{"formula": "monoclinic Cu₄ZnCdGe₂Te₈", "sg": "C2, No. 5", "xc": "SG4", "volume [Å³ per atom]": 27.2}
{"formula": "half-Heusler ZrCoBi", "xc": "DFT-r2SCAN", "longitudinal speed of sound in a polycrystal [km/s]": 4.710, "transverse speed of sound in a polycrystal [km/s]": 2.634, "elastic Debye temperature [K]": 323.1, "expt.": "longitudinal speed of sound = 4.613 km/s (polycrystal, 295 K, ultrasonic speeds of sound), transverse speed of sound = 2.558 km/s (polycrystal, 295 K, ultrasonic speeds of sound), Debye temperature = 314 K (polycrystal, 295 K, from elastic constants, ultrasonic speeds of sound)"}
{"formula": "Cs2PdTe2", "sg": "Pbam", "xc": "DFT-HSE06", "volume [Å³ per atom]": 38.6}
{"formula": "trigonal Ir₂Cu₃Al₃", "sg": "P3m1, No. 156", "case": "neutral vacancy on the aluminum sublattice (6-fold site), 32-atom supercell", "xc": "vdW-DF2", "density of states within about 0.4 eV of the Fermi level [states/eV per atom]": 0.350}
{"formula": "orthorhombic BaScAgS₂Se", "sg": "Cmcm, No. 63", "xc": "DFT-PBEsol", "energy of formation [eV per atom]": -1.52}
{"formula": "orthorhombic TiMo₃S₆Se₂", "sg": "Pmm2, No. 25", "case": "neutral vacancy on the molybdenum sublattice (next to 6 S), 24-atom supercell", "xc": "vdW-DF-cx", "remark": "doubtful: the cell, or its vacuum, may be too small for this result", "density of states within about 0.4 eV of the Fermi level [states/eV per atom]": 0.219}
{"formula": "monoclinic vanadium ditelluride", "sg": "C2/m, No. 12", "case": "two-dimensional structure, 1 layer thick", "xc": "rVV10", "mean distance to the nearest neighbour [Å]": 2.735, "height between the outermost atoms [Å]": 3.459, "lattice constant a [Å]": 3.688, "lattice constant b [Å]": 19.15}
{"formula": "Rh3CoAl4", "sg": "P4/mmm", "xc": "MS1", "density of states within about 0.4 eV of the Fermi level [states/eV per atom]": 0.243, "spin polarisation near the Fermi level [%]": 26.73, "largest spin moment on one atom [μB]": 0.737}
{"formula": "tetragonal NbNiSi₂", "sg": "P4/nmm, No. 129", "xc": "DFT-HSE06", "remark": "doubtful: it includes the strain energy of another functional's geometry", "energy of formation [eV per atom]": -0.65}
{"formula": "monoclinic K₅AuCl₄", "sg": "C2/m, No. 12", "case": "(010) surface plane, 6.7 Å thick", "xc": "DFT-HSE06", "surface energy [J/m²]": 0.25}
{"formula": "SrRuP", "sg": "P4/nmm", "case": "(100) surface, 6.0 Å film", "xc": "DFT-HSE06", "remark": "doubtful: it includes the strain energy of another functional's geometry", "surface energy [J/m²]": 1.23}
{"formula": "tetragonal Ta₄Nb₄Ru", "sg": "I4/mmm, No. 139", "xc": "DFT-PBEsol", "volume [Å³ per atom]": 17.0}